First-principles data

TiS2 (R-3m)
functional: HSE06+D3
theoretical direct gap Eg^dir: 1.07 eV
theoretical density: 3.14 g/cm3
formation energy with respect to competing phases: 45 meV/atom
measured: TiS2 (C6, P-3m1): density 3.27 g/cm³

TcAlSi (I4mm)
functional: HSE06
theoretical direct gap Eg^dir: 1.90 eV
theoretical band gap with SOC: 1.15 eV

perovskite LaLuO3
functional: HSE06
theoretical direct gap Eg^dir: 6.37 eV
measured: optical gap 5.6 eV (at an unstated temperature, on a single crystal)

Ca4BiO(BO3)3 (Cm)
functional: HSE06
theoretical direct gap Eg^dir: 4.88 eV

Ag2CdSnTe4 (I-4), ISPIN = 1
functional: HSE06+D3
theoretical direct gap Eg^dir: 0.91 eV
theoretical density: 6.17 g/cm3

larnite (Ca2SiO4)
functional: HSE06
theoretical direct gap Eg^dir: 6.74 eV

chalcopyrite AgGaTe2
functional: HSE06
theoretical direct gap Eg^dir: 1.25 eV
measured: band gap 1.32 eV (chalcopyrite, direct)

rock-salt YN (Fm-3m), no spin
functional: r²SCAN
theoretical direct gap Eg^dir: 0.98 eV
measured: YN (Fm-3m): smallest direct gap 1.45 eV (powder, optical absorption edge)

ZnO (F-43m)
functional: HSE06
theoretical direct gap Eg^dir: 2.41 eV
measured: band gap 3.27 eV (zinc blende)

ZrTi2N4 (Pnma)
functional: HSE06
theoretical direct gap Eg^dir: 0.62 eV
theoretical band gap with SOC: 0.62 eV

AgZn2InTe4 (I-4)
functional: HSE06
theoretical direct gap Eg^dir: 1.29 eV
theoretical band gap with SOC: 1.01 eV
theoretical density: 5.71 g/cm3
formation energy with respect to competing phases: 9 meV/atom

K3OCl (Pnma)
functional: HSE06
theoretical direct gap Eg^dir: 2.42 eV

Li2SnSiS4 (I-42m)
functional: HSE06
theoretical direct gap Eg^dir: 2.57 eV

CaTi2F10 (P21/m)
functional: PBE0
theoretical direct gap Eg^dir: 7.33 eV
theoretical density: 2.63 g/cm3

chalcopyrite ZnGeSb2
functional: r2SCAN+rVV10
theoretical direct gap Eg^dir: 0.23 eV
theoretical band gap with SOC: 0.00 eV

orthorhombic perovskite LaGaO3
functional: HSEsol
theoretical direct gap Eg^dir: 5.75 eV
theoretical band gap with SOC: 5.66 eV
theoretical density: 7.42 g/cm3
formation energy with respect to competing phases: -21 meV/atom
measured: band gap 4.4 eV (orthorhombic perovskite), density 7.208 g/cm³ (perovskite, from unit-cell volume)